VCoGe (Pnma), (100) surface, 14.9 Å film; DFT-PBEsol; surface energy: 2.36 J/m²
TiWN (I41md, No. 109), phosphorus incorporated on the nitrogen sublattice (PN), 1 in 10; OFR2; density of states within about 0.4 eV of the Fermi level: 0.561 states/eV per atom
Cd4Se3Te (P3m1, No. 156), bismuth incorporated on the selenium sublattice (BiSe) (site 1 of 6), 1 in 18; DFT (r2SCAN); lattice constant a: 4.422 Å; lattice constant c: 29.05 Å; mean distance from the doped site to its 4 nearest neighbours: 2.853 Å; change in volume per atom: 1.193 %
BC8 Si, bismuth at a substitutional site (BiSi), 1.56% Bi; optPBE-vdW; calculated gap between filled and empty levels: 0.000 eV
Hf3RuZn2 (P4/mmm, No. 123), (1 1 0) slab, 4.6 Å film; DFT-PBEsol; work function: 4.19 eV
BaMgBiH (P4/nmm, No. 129); MACE-MPA-0 (machine-learned potential); formation energy: -0.64 eV per atom
Ge2SeTe (Cm, No. 8), (0 1 0) slab, 8.1 Å film; hybrid DFT (HSE06); surface energy: 0.25 J/m²
Sr2MgAu (P4/mmm, No. 123), (1 1 0) slab, 8.1 Å film; DFT-PBEsol; work function: 2.66 eV
CrCo4 (I4/m, No. 87), (0 0 1) slab, 6.9 Å film; DFT-PBEsol (remark: doubtful); density of states within about 0.2 eV of the Fermi level: 1.451 states/eV per atom; spin polarisation near the Fermi level: -42.07 %; largest spin moment on one atom: 2.490 μB
Au2In3Sb (P-4m2, No. 115), lead incorporated on the indium sublattice (PbIn) (site 3 of 3), 16.7% Pb; DFT (r2SCAN); lattice constant a: 4.734 Å; lattice constant c: 6.724 Å; mean distance from the doped site to its 4 nearest neighbours: 2.965 Å; change in volume per atom: 2.610 %
Au2Sb (P63/mmc), (0001) surface, 17.1 Å film; PET-OMat-S (machine-learned potential); surface energy: 0.94 J/m²
Ag2CuAl4 (Imm2, No. 44); DFT (r2SCAN); lattice constant a: 2.815 Å; lattice constant b: 3.863 Å; lattice constant c: 19.96 Å; density: 5.924 g/cm³; mean distance to the nearest neighbour: 2.718 Å; shortest distance between two atoms: 2.650 Å
MgHfO3 (R-3, No. 148); SevenNet-0 (machine-learned potential); formation energy: -3.21 eV per atom
RaSrCdSb2 (Cmc21, No. 36), (0 1 0) slab, 9.4 Å film; HISS; calculated band gap: 1.01 eV
Ga2O3 (R3m, No. 160), silicon incorporated on the gallium sublattice (SiGa) (5-fold site), 1 in 14; MACE-MPA-0 (machine-learned potential); substitution energy: -2.03 eV
Nb3Cr (Fm-3m, No. 225), (1 1 0) slab, 6.7 Å film; HISS; calculated band gap: 0.00 eV
wurtzite-derived Mg2PN3, antimony incorporated on the magnesium sublattice (SbMg), 1 in 16; hybrid DFT (HSE06); calculated widest gap near the Fermi level: 1.455 eV; calculated gap between filled and empty levels: 1.455 eV; net spin moment of the cell: 1 μB; largest spin moment on one atom: 0.175 μB [measured: undoped Mg2PN3 (Cmc21): optical gap = 5.0 eV (at an unstated temperature, by diffuse reflectance spectroscopy)]
Fe5CoNi4 (P4/m); hybrid DFT (HSE06); calculated band gap: 0.00 eV
Y2C3N6 (C2/m, No. 12), aluminum incorporated on the carbon sublattice (AlC) (site 1 of 2), 1 in 9; hybrid DFT (HSE06); lattice constant a: 14.42 Å; lattice constant b: 3.763 Å; lattice constant c: 5.251 Å; change in volume per atom: 1.078 %
Ti3TaGa2C2 (P3m1, No. 156), (11-20) slab, 7.6 Å film; hybrid DFT (HSE06) (remark: doubtful: it includes the strain energy of another functional's geometry); surface energy: 2.74 J/m²
Ga2Al5PAs6 (Cm, No. 8), neutral missing aluminum atom (VAl) (site 4 of 5), 28-atom cell; DFT-PBEsol; mean outward shift of the defect site's first shell of neighbours: -0.237 Å; largest shift of a host atom: 0.447 Å
Ge3Si2 (C2/c, No. 15), neutral germanium-on-silicon antisite defect (GeSi) (next to 4 Ge), 50-atom cell, Ge-rich; DFT (LDA) (remark: doubtful: it includes the strain energy of another functional's geometry); formation energy: -0.02 eV
beta-Cr2N, arsenic incorporated on the nitrogen sublattice (AsN) (site 1 of 2), 16.7% As; r2SCAN+rVV10; density of states within about 0.4 eV of the Fermi level: 0.905 states/eV per atom
glaserite-type Cs3NaMo2O8, neutral missing cesium atom (VCs) (6-fold site), 28-atom cell; hybrid DFT (HSE06); net spin moment of the cell: 1 μB
YBiO2I2 (P4mm), sheet, 3 layers; HSE06+D3; mean distance to the nearest neighbour: 2.629 Å; height between the outermost atoms: 25.12 Å; mean spacing of the layers: 9.518 Å
Pd5Au2Cu (Pbam, No. 55), neutral missing copper atom (VCu), 32-atom cell, from the pure elements; DFT (r2SCAN); formation energy: 1.27 eV
Nb5S2 (I4/mmm, No. 139), neutral missing niobium atom (VNb) (4-fold site), 35-atom cell; DFT (r2SCAN); density of states within about 0.4 eV of the Fermi level: 0.655 states/eV per atom
Zr3TiS8 (R-3m, No. 166), two-dimensional (2D) nanosheet, 1 layer; rVV10; electron affinity: 5.71 eV
TiNbCN (I41md), (110) surface, 6.1 Å film; BEEF-vdW; work function: 3.93 eV
Y7Ga3N2 (P2/m, No. 10); DFT (r2SCAN); lattice constant a: 4.762 Å; lattice constant b: 4.621 Å; lattice constant c: 12.16 Å
Pt10CuAg (Cm, No. 8); EAM (force field); shear modulus (Hill average): 63.63 GPa; Young's modulus (Hill average): 176.0 GPa; highest zone-centre vibration of the computed cell: 209.2 cm⁻¹; energy of mixing from Pt5Cu and Pt5Ag in the Amm2 structure: 4.645 meV/atom; Poisson's ratio (Hill average): 0.383; longitudinal speed of sound in a polycrystal: 4.125 km/s
TiTeSe4O12 (P-1); DFT-PBEsol; mean electron effective mass: 1.40 electron masses